Compound	Symmetry	System	Theory	Remark	Volume [Å³ per atom]	lab value
intermetallic Mg$_6$AuCu	P4/mmm, tetragonal	-	EAM (force field)	-	20	-
Mg4HfTiO8	C2/m	-	r²SCAN+rVV10	-	11	-
HgZn$_7$Te$_8$ (mercury zinc telluride)	Pm, monoclinic	ε$_{biax}$ = +3% in the (010) plane	PET-OMat-S+D3(BJ) (machine-learned potential)	-	30	-
InBP2	P3m1	-	DFT (LDA)	-	17	-
In4Al2As5Sb	Cm	-1% biaxial strain in the (100) plane	DFT-PBEsol	-	27	-
Ge$_5$SnN$_8$	I$\bar{4}$, tetragonal	-	rev-vdW-DF2	-	12	-
cubic caesium lead bromide	-	+0.8% axial strain in the [111] direction	DFT-PBE	-	43	unstrained CsPbBr3 (Pm-3m): volume = 40.45 Å³/atom (diffraction)
TiFeTe$_4$ (titanium iron telluride)	P2/m, monoclinic	ε$_{biax}$ = -1% in the (100) plane	rVV10	-	26	-
Sn$_2$PtS$_4$Se$_2$	P3m1, trigonal	-	optB88-vdW	-	23	-
NaLaTi2O6	I-42m	-2.25% uniaxial strain along [001]	SevenNet-0 (machine-learned potential)	-	12	-
platinum disulphide	P$\bar{3}$m1, trigonal	+0.8% axial strain in the [1$\bar{1}$00] direction	DFT (LDA)	-	16	unstrained PtS2 (P-3m1): volume = 18.26 Å³/atom (diffraction)
LaTi$_2$BiO$_6$ (lanthanum titanium bismuth oxide)	R32, rhombohedral	-	DFT-r2SCAN	-	12	-
columbium carbide	F$\bar{4}$3m, cubic	+1.5% axial strain in the [111] direction	PET-OMat-S (machine-learned potential)	-	14	unstrained NbC (Fm-3m): volume = 11.16 Å³/atom (diffraction)
In$_2$Al$_2$PAs$_3$	Cm, monoclinic	-1.6% axial strain in the [010] direction	PET-OMAD-S (machine-learned potential)	-	25	-
tungsten triselenide	P4/ncc, tetragonal	ε$_{biax}$ = -1% in the (001) plane	GFN1-xTB (tight binding)	doubtful: it relaxed to a cell whose proportions differ from the given one's by over 8%	26	-
B2 HfCo	Pm-3m	-	PET-OMat-S (machine-learned potential)	not the ground state	16	volume = 15.84 Å³/atom (diffraction)